Within PBEsol, beta-SrCN2 in R-3m (-1.6% biaxial strain in the (0001) plane) is found to have a unit-cell parameter a of 3.883 Å, a lattice parameter c of 15.23 Å, a density of 3.198 g/cm3, an average nearest-neighbor distance of 1.575 Å, a minimum distance from Sr to its nearest neighbors of 2.592 Å and a longest Sr–neighbour distance in the first coordination sphere of 2.592 Å. Measurements on unstrained SrCN2 (R-3m) find a = 3.973, c = 15.028 Å (293 K, diffraction).
Within PBEsol, antifluorite Rb₂S in Fm-3m (at 6 GPa) is found to have a unit-cell parameter a of 7.150 Å, a density of 3.689 g/cm3, an average nearest-neighbor distance of 3.096 Å, a minimum distance from Rb to its nearest neighbors of 3.096 Å, a longest Rb–neighbour distance in the first coordination sphere of 3.096 Å and a dilatation ΔV/V of -18.86 %. In experiments on Rb2S (Fm-3m) at ambient pressure, the density is 2.91 g/cm³ (293 K). In experiments on Rb2S (fluorite or antifluorite type, Fm-3m) at ambient pressure, a = 7.665 Å.
AlB₂N₃ in I-4m2 was studied in PBEsol, where its unit-cell parameter a equals 2.707 Å, its lattice parameter c equals 11.92 Å, its density equals 3.446 g/cm3, its average nearest-neighbor distance equals 1.645 Å, its minimum distance from B to its nearest neighbors equals 1.607 Å and its longest B–neighbour distance in the first coordination sphere equals 1.617 Å.
Within PBEsol, rocksalt TaC (at 12 GPa) is found to have a unit-cell parameter a of 4.392 Å, a density of 15.13 g/cm3, an average nearest-neighbor distance of 2.196 Å, a minimum distance from C to its nearest neighbors of 2.196 Å, a longest C–neighbour distance in the first coordination sphere of 2.196 Å and a dilatation ΔV/V of -3.209 %. Experimentally, TaC (Fm-3m) at ambient pressure has a density of 14.48 g/cm³ (theoretical (fully dense)). Experimentally, TaC (NaCl type, Fm-3m) at ambient pressure has a = 4.454 Å (powder, 300 K, X-ray diffraction).
Within PBEsol, InAlP2 in P3m1 (-3% biaxial strain in the (0001) plane) is found to have a unit-cell parameter a of 3.877 Å, a lattice parameter c of 6.692 Å, a density of 3.885 g/cm3, an average nearest-neighbor distance of 2.385 Å, a minimum distance from Al to its nearest neighbors of 2.352 Å and a longest Al–neighbour distance in the first coordination sphere of 2.369 Å.
rutile ZnF₂ in P4₂/mnm was studied in PBEsol, where its unit-cell parameter a equals 4.721 Å, its lattice parameter c equals 3.138 Å, its density equals 4.908 g/cm3, its average nearest-neighbor distance equals 2.028 Å, its minimum distance from F to its nearest neighbors equals 2.028 Å and its longest F–neighbour distance in the first coordination sphere equals 2.044 Å. In the lab, ZnF2 (P42/mnm) shows a = 4.703, c = 3.133 Å (tetragonal) and a density of 5 g/cm³ (298 K).
Within PBEsol, Al₂GaP₃ in P3m1 is found to have a unit-cell parameter a of 3.861 Å, a lattice parameter c of 9.457 Å, a density of 2.945 g/cm3 and an average nearest-neighbor distance of 2.363 Å.
Within rev-vdW-DF2, BN in P-6m2 (-1.5% biaxial strain in the (0001) plane) is found to have a unit-cell parameter a of 2.475 Å, a lattice parameter c of 6.512 Å, a density of 2.386 g/cm3, an average nearest-neighbor distance of 1.429 Å, a minimum distance from B to its nearest neighbors of 1.429 Å and a longest B–neighbour distance in the first coordination sphere of 1.429 Å. In experiments on unstrained BN (zincblende, F-43m), the density is 3.45 g/cm³ (experimental, not X-ray). In experiments on unstrained BN (α, hexagonal, P-6m2), a = 2.504, c = 6.661 Å.
rutile SnO₂ in P4₂/mnm (+3% biaxial strain in the (001) plane) was studied in PBEsol, where its unit-cell parameter a equals 4.914 Å, its lattice parameter c equals 3.153 Å, its density equals 6.575 g/cm3, its average nearest-neighbor distance equals 2.070 Å, its minimum distance from Sn to its nearest neighbors equals 2.070 Å and its longest Sn–neighbour distance in the first coordination sphere equals 2.133 Å. In experiments on unstrained SnO2 (P42/mnm), a = 4.74 Å. In experiments on unstrained SnO2 (cassiterite, P42/mnm), the density is 6.95 g/cm³ (single crystal).
Al₂Ir in P4/mmm was studied in PBEsol, where its unit-cell parameter a equals 4.252 Å, its lattice parameter c equals 2.795 Å, its density equals 8.089 g/cm3 and its average nearest-neighbor distance equals 2.544 Å.
Ca₃BN₃ in P4/mmm (-1.2% biaxial strain in the (001) plane) was studied in PBEsol, where its unit-cell parameter a equals 3.477 Å, its lattice parameter c equals 8.126 Å, its density equals 2.926 g/cm3, its average nearest-neighbor distance equals 1.894 Å, its minimum distance from N to its nearest neighbors equals 1.352 Å and its longest N–neighbour distance in the first coordination sphere equals 2.458 Å. Experiment gives unstrained Ca3BN3 (P4/mmm) a = 3.549, c = 8.214 Å (diffraction).
InAlO3 in R3m (-0.5% biaxial strain in the (0001) plane) was studied in PBEsol, where its unit-cell parameter a equals 3.226 Å, its lattice parameter c equals 18.01 Å, its density equals 5.825 g/cm3, its average nearest-neighbor distance equals 1.935 Å, its minimum distance from O to its nearest neighbors equals 1.863 Å and its longest O–neighbour distance in the first coordination sphere equals 1.901 Å.